compound  space group  system  measured  method  remark  result
Na3BiO4  P2/c, no. 13  -  band gap = 2.61 eV (monoclinic, powder)  hybrid DFT (HSE06)  -  calculated Eg (direct) 2.73 eV
(100) Fe5Ni7 surface  P4/mmm, no. 123  -  -  DFT (r2SCAN)  -  E_surf 2.59 J m-2
La2NiGa10  I4/mmm  -  -  DFT (r2SCAN)  -  calculated bandgap 0.00 eV
V4O9  Pnma, no. 62  -  -  r2SCAN+U  -  enthalpy of formation -2.37 eV atom⁻¹
(331) half-Heusler FeTiTe surface  -  treated as non-magnetic  -  DFT (r2SCAN)  may be polar  E_surf 1.77 J m-2
Ca2YSe3  P-3m1, no. 164  temperature: 300  -  PET-OMAD, anharmonic (SCPH), static frequency at 300 K, on a structure that the potential relaxed and DFT didn't  -  static ω(Γ) of the lowest optical branch at T = 300 K (SCPH, MLIP) 89 1/cm
SrMnO2  P2/c, no. 13  -  -  the RPA on formation and cohesion (on r2SCAN's orbitals)  -  cohesive energy E_coh from ACFDT-RPA 4.63 eV atom⁻¹
chalcopyrite LiAlTe2  -  -  -  r2SCAN+rVV10  -  V/N 29.7 Å³ per atom
(111) double perovskite LiLa2NbO6 surface  -  -  -  DFT (r2SCAN)  perhaps lowered by a distortion  E_surf 0.98 J m-2
B4C  Cm, no. 8  -  -  diffusion Monte Carlo on cohesion (with LDA's fixed nodes, against r2SCAN)  -  diffusion Monte Carlo correction to the cohesive energy -0.11 eV atom⁻¹
half-Heusler ZrRhSb  -  -  -  hybrid DFT (HSE06)  -  calculated bandgap 1.55 eV
TiVGeC  P6_3mc, no. 186  double counting: fixed, bands: pbesol, kelvin: 600  -  PBEsol+DMFT at 600 K with a fixed double counting  -  minimum of the magnetic-ion character at the VBM and at the CBM (DMFT, 0 if gapless or if the gap is set by a wide band) 0.00 %
Bi3SbO7  P-1, no. 2  -  volume = 14.88 Å³/atom (diffraction)  r2SCAN+rVV10  -  V/N 14.8 Å³ per atom
marcasite-type RuP2  Pnnm  -  -  derived from DFT (r2SCAN)  -  starting DFT (r2SCAN) gap for G0W0 0.63 eV
ScGeSe3  R-3, no. 148  -  -  DFT (r2SCAN)  -  theoretical density 4.53 g/cc; energy above the convex hull of competing phases 12 meV per atom; cohesive energy 4.21 eV atom⁻¹
CsTb2Ag3Se5  Cmcm, no. 63  -  volume = 26.14 Å³/atom (diffraction)  r2SCAN+rVV10  -  V/N 26.0 Å³ per atom
Heusler Co2MnGa  -  -  band gap = 0 eV (L2_1 full Heusler, metallic, no gap)  r2SCAN+DMFT at 600 K with a fixed double counting, paramagnetic  -  DMFT gap in the paramagnetic phase 0.0 eV
Sm2FeGe4  Amm2  -  -  DFT (r2SCAN)  -  V/N 20.5 Å³ per atom
K3Mg2H7  I4/mmm, no. 139  -  -  DFT (r2SCAN)  -  magnetic moment 0.00 μB per atom
HfZnGe2  P4/nmm, no. 129  -  -  DFT (r2SCAN)  -  compression modulus 115 GPa
LuPdGe  P-62m  -  -  DFT (r2SCAN)  -  compression modulus 123 GPa
(11-22) MgNi2-type NbZn2 surface  -  -  -  DFT (r2SCAN)  -  E_surf 2.16 J m-2
Fe5B3  I4/mcm  -  -  DFT (r2SCAN)  -  V/N 9.0 Å³ per atom
(211) MgCu4Sn-type LaMgNi4 surface  -  -  -  DFT (r2SCAN)  -  E_surf 1.54 J m-2
(111) Ti7Ni3 surface  P4/mmm, no. 123  treated as non-magnetic  -  DFT (r2SCAN)  -  vacuum work function 3.88 eV
AgCuCdSiTe4  I-4  -  -  r2SCAN+rVV10  -  compression modulus 52 GPa
MgGa2Te4  I-4, no. 82  -  -  r2SCAN+rVV10  -  enthalpy of formation -0.57 eV atom⁻¹
VSi2O6  C2/c  -  -  G0W0 from HSE06  -  spin-conserving Eg^dir (G0W0/HSE06) 3.56 eV; spin splitting of the conduction band edge (HSE06+G0W0) 0.59 eV; Eg (G0W0/HSE06) 3.53 eV; VBM spin splitting (G0W0, HSE06 starting point) 1.79 eV
C2ONSF  Pca21  (102) surface  -  r2SCAN+D4  -  E_surf 0.11 J m-2
Na2Al2TeS3  Fmm2, no. 42  -  -  DFT (r2SCAN)  -  theoretical density 2.90 g/cc; energy above the convex hull of competing phases 69 meV per atom; cohesive energy 3.76 eV atom⁻¹
ordered ZnTe0.25Se0.75  I-42m, no. 121  -  -  hybrid DFT (HSE06)  -  calculated bandgap 2.24 eV
Zr2Ga  I4/mcm, no. 140  -  volume = 20.39 Å³/atom (diffraction)  DFT (r2SCAN)  -  V/N 20.3 Å³ per atom